First-principles data

formula; space group; case; experiment; method; remark; result
zinc-blende ZnS; -; -; volume = 20.51 Å³/atom (diffraction); PET-OMat-S+D3(BJ) (machine-learned potential); -; average volume per atom 19.5 Å³/atom
SnZnO2; P3m1; -; -; PBE+D3(BJ); -; average volume per atom 15.4 Å³/atom
diopside (CaMgSi2O6); C2/c, No. 15; -; -; DFT (LDA); doubtful; harmonic average of the effective mass of holes over crystal directions 2.011 mₑ
tetragonal Cs2AuF4; I4/mmm, No. 139; biaxially strained by -1.2% in the (001) plane; -; DFT-PBEsol; -; "a-axis length 4.629 Å; c-axis lattice parameter 13.92 Å; volumetric mass density 5.997 g/cm³; mean distance to the closest neighbouring atom 2.397 Å; shortest Au–X distance (X in the first shell) 2.095 Å; longest Au bond length in the first coordination shell 2.315 Å"